{"compound": "ordered Mg0.2Hg0.8S0.2Te0.8", "space_group": "#119", "system": "at 1.5 GPa", "method": "HISS+SOC", "cell volume per atom [Å³/atom]": 31.2}
{"compound": "ordered Hf0.25Zr0.5Ti0.25N", "space_group": "#25", "method": "PET-OMat-S (machine-learned potential)", "formation energy per atom [eV per atom]": -1.78}
{"compound": "TiIrCoAl", "space_group": "#216", "system": "at 16 GPa", "method": "DFT (r2SCAN)", "lattice parameter a [Å]": 5.860, "crystal density [g/cc]": 10.76, "mean distance to the closest neighbouring atom [Å]": 2.538, "minimum first-shell coordination distance d_min of Ti [Å]": 2.538, "d_max from Ti to its first coordination shell [Å]": 2.538, "volumetric strain [%]": -6.434}
{"compound": "ScLaYAg", "space_group": "P4mm", "method": "DFT-PBEsol", "cell volume per atom [Å³/atom]": 25.7}
{"compound": "Si2C3", "space_group": "#119", "method": "GFN1-xTB (tight binding)", "cell volume per atom [Å³/atom]": 10.0}
{"compound": "Mg2RuInGa2", "space_group": "#12", "method": "r2SCAN+rVV10", "cell volume per atom [Å³/atom]": 17.8}
{"compound": "ordered Mg0.2Hg0.8Se0.4Te0.6", "space_group": "#119", "method": "HISS", "calculated minimum direct band gap [eV]": 0.567}
{"compound": "GaAl4BAs6", "space_group": "#8", "method": "GFN1-xTB (tight binding)", "cell volume per atom [Å³/atom]": 20.4}
{"compound": "Li3YAs2", "space_group": "#164", "method": "DFT (r2SCAN)", "lowest optical-branch frequency at the BZ center (negative for an imaginary mode) [cm⁻¹]": 129.8}
{"compound": "MnFePtAl", "space_group": "F-43m", "method": "WC", "cell volume per atom [Å³/atom]": 12.7}
{"compound": "CdO", "space_group": "Fm-3m", "system": "-1.6% uniaxial strain along [001]", "method": "DFT-PBEsol", "DOS within ~0.2 eV of E_F [states/eV per atom]": 0.188, "⟨v_F⟩ [10⁵ m/s]": 2.303, "energy relative to the unstrained structure [meV/atom]": 1.500, "stress along the uniaxial loading direction (positive for tension) [GPa]": -2.362}
{"compound": "ordered PbS0.25Se0.5Te0.25", "space_group": "#160", "system": "at 4 GPa", "method": "DD-r2SCANH", "calculated E_gap [eV]": 0.69}
{"compound": "SrHgSn", "space_group": "P63mc", "system": "-2% uniaxial strain along [0001]", "method": "DFT (r2SCAN)", "average transverse strain [%]": 0.444}
{"compound": "TiAg", "space_group": "Pmma", "method": "DFT (r2SCAN)", "d_max from Ag to its first coordination shell [Å]": 2.930}
{"compound": "CaIn4Zn2", "space_group": "#139", "method": "DFT-PBEsol", "calculated E_gap [eV]": 0.00}
{"compound": "TaWIr6", "space_group": "#123", "method": "r2SCAN+rVV10", "formation energy per atom [eV per atom]": -0.52}
{"compound": "KYIn2Br6", "space_group": "#146", "method": "DFT (r2SCAN)", "formation energy per atom [eV per atom]": -1.67}
{"compound": "YAu2Al2", "space_group": "#139", "method": "PET-MAD-S 1.6 (machine-learned potential)", "formation energy per atom [eV per atom]": -0.77}
{"compound": "Sr4Zn", "space_group": "Pm-3m", "system": "on the lattice of Sr4Ag", "method": "DFT (r2SCAN)", "remark": "without LO-TO splitting", "highest Γ-point phonon frequency [cm⁻¹]": 150}
{"compound": "delafossite CuGaO2", "method": "DFT (LDA)", "calculated minimum direct band gap [eV]": 1.746, "lab value": "CuGaO2 (Pna21): band gap = 1.47 eV (powder, diffuse reflectance absorption edge)"}
{"compound": "BaSrSn", "space_group": "F-43m", "method": "RPA@r2SCAN", "formation energy per atom [eV per atom]": -0.68}
{"compound": "Be6S5O", "space_group": "#157", "system": "+1.6% biaxial strain in the (0001) plane, other dimensions held", "method": "DFT-PBEsol", "remark": "without LO-TO splitting", "highest Γ-point phonon frequency [cm⁻¹]": 655}
{"compound": "rhombohedral Ca3SiO5", "space_group": "#160", "system": "-2.4% biaxial strain in the (10-10) plane", "method": "DFT (r2SCAN)", "energy relative to the unstrained structure [meV/atom]": 9.982, "mean in-plane normal stress in the tension-positive convention [GPa]": -5.064}
{"compound": "Pt5Ag", "space_group": "#123", "method": "DFT-PBEsol", "lowest optical-branch frequency at the BZ center (negative for an imaginary mode) [cm⁻¹]": 47.61}